First-principles data

At the r²SCAN level, antiperovskite Ba3SnO shows a crystal density of 5.562 g/cc, a mean nearest-neighbor separation of 2.959 angstrom, a unit cell dimension a of 5.465 angstrom and an average Sn-site bond length (12 nearest neighbors) of 3.864 angstrom. Experimentally, it has a = 5.444 Å (single crystal, 295 K, single-crystal XRD).